Simulation summary

formula	symmetry	case	theory	remark	result	measured
Ni	Fm-3m	-	DFT (PBE)	-	volume 10.9 Å³/atom	volume 10.94 Å³/atom (diffraction)
Nb3S4 (niobium sulfide)	P63/m, hexagonal	-	r2SCAN meta-GGA	-	calculated band gap 0.00 eV	band gap 0 eV (a metal, no gap)
TiNbC (titanium niobium carbide)	P3m1, trigonal	-	DFT (PBE)	doubtful: the cell is unstable against strain in DFT	elastic constant C11 375.4 GPa; elastic constant C12 93.97 GPa; elastic constant C13 80.28 GPa; elastic constant C33 330.4 GPa; elastic constant C44 -50.60 GPa	-
3R-MoS2	R3m	sheet, 2 layers	HSE06@PBE	doubtful: the step to a band edge, which was taken from another method's bands, may not hold here	electron affinity 3.87 eV	MoS2 (P63/mmc): electron affinity 4 eV
zinc-blende SiGe(110) surface	F-43m, cubic	film thickness: 7.9 Å, termination: H	PW91	-	electron affinity 3.27 eV	-
TaTiSi2 (tantalum titanium silicide)	R-3m, rhombohedral	neutral missing Si atom, 28-atom supercell, elemental reference states	DFT (PBE)	doubtful: it includes the strain energy of another functional's geometry	defect formation energy 1.27 eV	-
W-Re compound W2Re	Fmmm, orthorhombic	(001) facet, 19.8 Å slab	revPBE	-	density of states at the Fermi level 0.833 states/eV per atom	-
SbBr3	C2/m, monoclinic	freestanding sheet, 1 ML	LDA (VWN)	-	calculated band gap 2.38 eV	-
NaLiNb2O6 (sodium lithium niobium oxide)	R3, rhombohedral	-	DFT (PBEsol)	-	lattice constant a 5.337 Å; lattice constant c 13.80 Å	-
tetragonal SrC2(110) surface	-	5.8 Å slab	DFT (PBE)	-	ionization energy 4.63 eV	-
Pd-Co compound PdCo2	P-3m1, trigonal	(10-10) facet, 11.4 Å slab	LDA (VWN)	-	net moment 1.27 μB/atom	-
HfTiAs2Br2	Pm, monoclinic	freestanding sheet, 2-layer stack	PBE+D3(BJ)	doubtful	electron affinity 3.79 eV	-
Hf-Zr-Ni-Al compound HfZr2Ni3Al3	Amm2, orthorhombic	(010) facet, 11.9 Å slab	PET-OMat-S (machine-learned potential)	-	surface energy 1.96 J/m2	-
LiNbO3-type LiTaO3(11-20) surface	-	10.3 Å slab	DFT (PBE)	-	ionization energy 6.89 eV	-
Ta2O5 (tantalum oxide)	Cmmm, orthorhombic	(110) facet, 14.9 Å slab	DFT (PBE)	-	electron affinity 4.15 eV	Ta2O5 (phase not stated): electron affinity 3.3 eV
Sr3CaHF7	Amm2	neutral Ca interstitial, 24-atom cell, from the pure elements	SevenNet-l3i5 (machine-learned potential)	-	defect formation energy 3.13 eV	-
V4C3N	Pm-3m	neutral C vacancy, 32-atom cell	DFT (PBEsol)	-	mean outward shift of the defect site's first shell of neighbours 0.122 Å; largest shift of a host atom 0.123 Å	-
Na2CdSi	F-43m	(110) surface, 4.9 Å film	r2SCAN meta-GGA	doubtful	density of states within about 0.2 eV of the Fermi level 0.070 states/eV per atom	-
In2Ga3AsN4	P1, triclinic	Be dopant on a Ga site (site 1 of 3), substituted fraction x = 1/9	DFT (PBEsol)	doubtful: the moment doesn't fit the electron count, so bands are partly filled on this k-mesh	net spin moment of the cell 0.887 μB; largest spin moment on one atom 0.141 μB	-
Sc5InN6 (scandium indium nitride)	C2/m, monoclinic	Si dopant on a N site (next to 1 In and 5 Sc), substituted fraction x = 1/12	DFT (PBEsol)	-	calculated gap between filled and empty levels 0.000 eV	-
α-quartz SiO2	P3221, trigonal	N dopant on an O site, substituted fraction x = 1/18	DFT (PBEsol)	-	substitution energy 5.28 eV	-
Zr2Rh2BiSb (zirconium rhodium bismuth antimonide)	R3m, rhombohedral	Se dopant on a Bi site, substituted fraction x = 1/4	DFT-LDA	-	calculated widest gap near the Fermi level 0.784 eV; calculated gap between filled and empty levels 0.000 eV	-
β-Si3N4(0001) surface	-	4.4 Å slab	PBE0@PBE	-	calculated band gap 3.41 eV	bulk Si3N4 (amorphous): band gap 5.0 eV (298 K)
W3MoSi8	Pmmm	neutral W vacancy (site 1 of 2), 24-atom cell	DFT (PBE)	doubtful: the average over energy may be far from the value at the Fermi level itself, and can even change the other way	density of states within about 0.4 eV of the Fermi level 0.160 states/eV per atom	-